Computed values

- Hg1 Ta5 (space group #123): rev-vdW-DF2 (remark: without LO-TO splitting) ω_max(Γ) 153 cm⁻¹
- As2 B1 In4 P1 Sb2 (space group #8), -2.4% (001) biaxial strain: HSE12s+SOC calculated Eg (direct) 0.390 eV, strain energy Es 11.40 meV/atom, average in-plane normal stress (+ tensile, − compressive) -2.933 GPa
- Sc1 Zn2 Zr1 (space group #225): HSE (remark: without LO-TO splitting) ω_max(Γ) 231 cm⁻¹
- Ir1 Ti1 (space group #63): PET-OMat-S (machine-learned potential) min. optical phonon freq. at Γ (imag. as negative) 88.06 cm⁻¹
- Al1 Mo1 Pt1 W1 (space group #216), fixed WMoNiAl cell: r²SCAN (remark: without LO-TO splitting) ω_max(Γ) 337 cm⁻¹
- ordered Hf0.5Ti0.5B2 (space group #191), 2:2 superlattice: GGA-PBEsol volume 9.1 Å3/atom
- Cl6 Cs1 Na2 Y1 (space group #146): HSE calculated Eg (direct) 6.615 eV
- ordered Ta0.5Nb0.5W3 (space group #123): mBEEF (remark: doubtful: the k-mesh, or the interpolation on it, may be too coarse) average DOS within approximately ±0.2 eV of the Fermi level 0.366 states/eV per atom
- WAlO4 (space group C2/m), +1% biaxial strain in the (001) plane: GGA-PBEsol volume 10.0 Å3/atom [expt.: unstrained WAlO4 (C2/m): volume 9.78 Å³/atom (diffraction)]
- Cd1 Cu2 Se4 Si1 (space group #121): TASK effective mass of electrons 0.16 mₑ
- Fe2 La1 Mn2 P4 Y1 (space group #21): PBEsol+DMFT largest local d moment surviving at long times in the paramagnet 0.309 Bohr magnetons, largest instantaneous d-shell moment m_inst 1.897 Bohr magnetons, quasiparticle mass renormalisation 1.301
- Au3 Mo1 (space group #166), fixed MoPd3 cell: r²SCAN min. optical phonon freq. at Γ (imag. as negative) 60.17 cm⁻¹
- C1 N3 Ti2 V2 (space group #65): r²SCAN electron-phonon coupling parameter 0.739, electron mean free path at 300 K 2.622 nm
- Hf3 Pd1 (space group #123): r²SCAN min. optical phonon freq. at Γ (imag. as negative) 90.62 cm⁻¹, phonon-limited basal-plane resistivity at 300 K 44.31 μΩ-cm, phonon contribution to the c-axis resistivity at 300 K 45.87 μΩ-cm, electron-phonon coupling parameter 0.603, electron mean free path at 300 K 3.264 nm
- Ga1 Sb3 Ti2 (space group #115): GGA-PBEsol (remark: without LO-TO splitting) ω_max(Γ) 260 cm⁻¹
- half-Heusler LuNiSb (space group F-43m): HSE calculated band gap Eg 0.38 eV
- Ti2 W1 (space group #12): vdW-DF3-opt2 average DOS within approximately ±0.2 eV of the Fermi level 1.540 states/eV per atom
- Ba1 Ni1 O3 (space group #186): HISS+SOC calculated band gap Eg 3.69 eV
- Ca1 In2 O6 Sn1 (space group #146), at a pressure of 3 GPa: PET-OMat-S (machine-learned potential) volume 13.3 Å3/atom
- Mg2Si (space group Fm-3m): HSE (remark: without LO-TO splitting) ω_max(Γ) 282 cm⁻¹ [expt.: highest zone-centre phonon 267 cm⁻¹ (at 300 K)]
- Ba1 H6 Ir1 Na1 (space group #216): PBEsol+D3(BJ)-ATM volume 12.2 Å3/atom
- Ge1 Ni1 Sc1 (space group #62): r²SCAN average DOS within approximately ±0.4 eV of the Fermi level 0.460 states/eV per atom
- Cs2BiOF5 (space group I4mm): r²SCAN (remark: doubtful: two programs disagree under PBEsol) unit-cell edge length c 9.610 Å
- ordered Ta0.5Nb0.5PtPd4 (space group #12): HSE ΔEf -0.54 eV per atom
- Ag1 Ga2 Na1 Te4 (space group #82), -1.5% (001) biaxial strain: r²SCAN volume 32.2 Å3/atom
- B2 V1 (space group #166): r²SCAN volume 8.3 Å3/atom [expt.: B2 V1 (P6/mmm): volume 7.93 Å³/atom (295 K, diffraction)]
- Pd2 Sn1 Zr1 (space group #194): GGA-PBEsol stiffness matrix element C33 247.1 GPa, stiffness matrix element C44 45.93 GPa, Poisson's ratio (Hill) 0.346, polycrystalline P-wave velocity 4.890 km/s, speed of sound (shear waves, polycrystal) 2.370 km/s, θD from elastic constants 301.6 K [expt.: Pd2 Sn1 Zr1 (I4/mmm): Debye temperature 197 K (polycrystal, calorimetric, T³ term of the low-temperature specific heat)]
- Sn6PbSi3 (space group R3m): PET-OMAD-S (machine-learned potential) bulk modulus 45 GPa
- Zn4S3Te (space group R3m): PET-OMAD-S (machine-learned potential) ΔEf -0.67 eV per atom
- Zr3C (space group R-3c): rSCAN average DOS within approximately ±0.2 eV of the Fermi level 0.828 states/eV per atom
- MgMoO4 (space group P21/c): GGA-PBEsol static k value 3.2 [expt.: MgMoO4 (C2/m): static permittivity 7 (polycrystal, microwave measurement)]
- Cu1 Mo2 Pt1 (space group #25): GGA-PBEsol speed of sound (shear waves, polycrystal) 2.546 km/s, θD from elastic constants 352.1 K